According to r2SCAN+rVV10, AlMn$_{5}$Ta$_{4}$ (P4/mmm) (remark: doubtful: the cell may not be fully relaxed) has a DOS within ~0.4 eV of E$_{F}$ of 0.498 states/eV per atom, a spin polarization near E$_{F}$ of -27.10 % and a largest local magnetic moment (spin contribution) of 2.283 Bohr magnetons. At the r2SCAN+SOC level, In$_{4}$LaPd$_{8}$Sr$_{19}$ (Cm) shows a DOS within ~0.4 eV of E$_{F}$ of 0.545 states/eV per atom. According to hybrid DFT (HSE06), Ti$_\text{Rh}$ in B2 AlRh (on 1 of 16 sublattice sites) has a DOS within ~0.4 eV of E$_{F}$ of 0.165 states/eV per atom, a spin polarization near E$_{F}$ of 21.90 %, a total spin magnetic moment of the cell of 2.764 Bohr magnetons and a largest local magnetic moment (spin contribution) of 1.558 Bohr magnetons. According to DFT (PBEsol), Ga$_\text{Si}$ (6-fold site) in Au$_{6}$BaSi$_{8}$ (R$\bar{3}$) (on 1 of 16 sublattice sites) has a DOS within ~0.4 eV of E$_{F}$ of 0.363 states/eV per atom. At the hybrid DFT (HSE06) level, C$_{4}$CoRuSc$_{2}$ (P$\bar{4}$m2) shows a DOS within ~0.4 eV of E$_{F}$ of 0.372 states/eV per atom and an energy of mixing ΔE$_{mix}$ (reference states: ScRuC$_{2}$ and ScCoC$_{2}$, both in space group P4/nmm) of -12.25 meV/atom. At the OFR2 level, Al$_\text{Pt}^{0}$ in Al$_{3}$NiPtRh (P4mm) (24-atom simulation cell) shows a DOS within ~0.4 eV of E$_{F}$ of 0.357 states/eV per atom. According to optB88-vdW, Al$_{3}$SnV$_{12}$ (Fm$\bar{3}$) has a DOS within ~0.4 eV of E$_{F}$ of 1.422 states/eV per atom. At the DFT (r2SCAN) level, a neutral Si vacancy in Zr3C2Si (P63/mmc) (36-atom cell) shows a DOS within ~0.4 eV of E$_{F}$ of 0.298 states/eV per atom. At the optB88-vdW level, H$_\text{i}^{0}$ in C$_{7}$HfNb$_{2}$Ta$_{4}$ (P$\bar{1}$) (28-atom simulation cell) shows a DOS within ~0.4 eV of E$_{F}$ of 0.280 states/eV per atom. According to hybrid DFT (HSE06), Zn$_\text{Ta}$ in D022 Al$_{3}$Ta (I4/mmm) (on 1 of 9 sublattice sites) has a DOS within ~0.4 eV of E$_{F}$ of 0.169 states/eV per atom. At the DFT-LDA level, Mn$_\text{Mo}$ in MoNb$_{3}$ (Fm$\bar{3}$m) (on 1 of 8 sublattice sites) shows a DOS within ~0.4 eV of E$_{F}$ of 1.084 states/eV per atom. At the DFT (PBEsol) level, rock-salt MnN (Fm$\bar{3}$m) (remark: not the ground state) shows a DOS within ~0.4 eV of E$_{F}$ of 0.619 states/eV per atom, a spin polarization near E$_{F}$ of -22.68 % and a largest local magnetic moment (spin contribution) of 2.385 Bohr magnetons. In experiments on MnN (theta-MnN, tetragonally distorted NaCl type, I4/mmm), the ordered moment is 3.3 μB (for Mn, 300 K, neutron powder diffraction). At the DFT (r2SCAN) level, Al$_\text{Ni}$ (site 5 of 5) in Fe$_{3}$Mn$_{4}$Ni$_{5}$ (Cm) (on 1 of 15 sublattice sites) (remark: not the ground state) shows a DOS within ~0.4 eV of E$_{F}$ of 0.689 states/eV per atom, a spin polarization near E$_{F}$ of -52.99 %, a total spin magnetic moment of the cell of 78.91 Bohr magnetons and a largest local magnetic moment (spin contribution) of 3.704 Bohr magnetons. At the TASK level, Ca2TiNi3As4 (C222) (remark: doubtful: the average over energy may be far from the value at the Fermi level itself, and can even change the other way) shows a DOS within ~0.4 eV of E$_{F}$ of 0.425 states/eV per atom. According to hybrid DFT (HSE06), Ti6Ga2N (P4/mmm) has a DOS within ~0.4 eV of E$_{F}$ of 0.725 states/eV per atom. At the hybrid DFT (HSE06) level, N$_{5}$Nb$_{2}$Ta$_{2}$V (P$\bar{6}$m2) shows a DOS within ~0.4 eV of E$_{F}$ of 0.044 states/eV per atom.